Task: estimate the HSEsol result for a (10-10) slab of Sc3NiGa3Ge2 [P-62m] (d_slab = 11.4 Å).
Answer: computed E_gap 0.00 eV

Q: What does DFT (PBEsol) give for Fe2TlS2 [I4/mmm]?
A: The N(E) within ~0.4 eV of E_F is 0.441 states/eV per atom.

Task: estimate the HISS result for the (100) surface of MgZnO2 [P-4m2] (8.1 Å film).
Answer: computed direct gap E_g,dir 4.443 eV
As measured, MgZnO2 (alloy, P63mc) has a band gap of 4.5 eV (film).

Q: What does MACE-MPA-0+D3(BJ) (machine-learned potential) give for Hf3ZrSn2S4Se8 [Cm]?
A: The V/N is 23.8 Å^3/atom.